DFT results

Formula; Space group; Case; Method; Remark; Result; measured
Fe4Sb3AsS4; P1; -; r²SCAN; doubtful; hole mass (harmonic mean over directions) 1.185 m_e; -
IrTe2; C2/m; (010) surface, 4.0 Å film; RPBE; doubtful: it includes the strain energy of another functional's geometry; surface energy 0.54 J/m²; -
Zr3Si3N8; R3, #146; neutral Zr vacancy defect, 28-atom supercell; GGA-PBEsol; -; "mean outward shift of the defect site's first shell of neighbours 0.047 Å; largest shift of a host atom 0.386 Å"; -
AgPd2AuSn2; P-3m1; -; LDA; -; calculated band gap 0.00 eV; -
Heusler FeCo2Ge; Fm-3m; Ni substituting for Co, 1 in 16; GGA-PBE; -; substitution energy 0.14 eV; -
Ti2WSi6; C2/m; -; GGA-PBE; -; calculated band gap 0.00 eV; -
RhCuAl4; I422; (100) surface, 11.9 Å film; GGA-PBEsol; -; work function 4.11 eV; -
Mg6S5Se; P3m1, #156; -; GGA-PBEsol; -; "calculated widest gap near the Fermi level 2.648 eV; calculated gap between filled and empty levels 2.648 eV"; -
tetragonal rutile SnO2; -; (110) surface plane, 6.8 Å slab; GGA-PBEsol; -; calculated smallest direct gap 1.271 eV; bulk SnO2 (P42/mnm): band gap 3.6 eV (300 K, optical)
Al2CTe; R3m, #160; (11-20) surface plane, 3.6 Å slab; GGA-PBE; -; calculated band gap 1.46 eV; -
Mg4GeSiO8; P3m1, #156; neutral Mg vacancy defect (site 1 of 2), 28-atom supercell; GGA-PBE; -; "net spin moment of the cell 2 μB; largest spin moment on one atom 0.418 μB"; -
GaBNP; R3m, #160; (11-20) surface plane, 6.4 Å slab; PBE+D4; doubtful: it includes the strain energy of another functional's geometry; surface energy 1.63 J/m²; -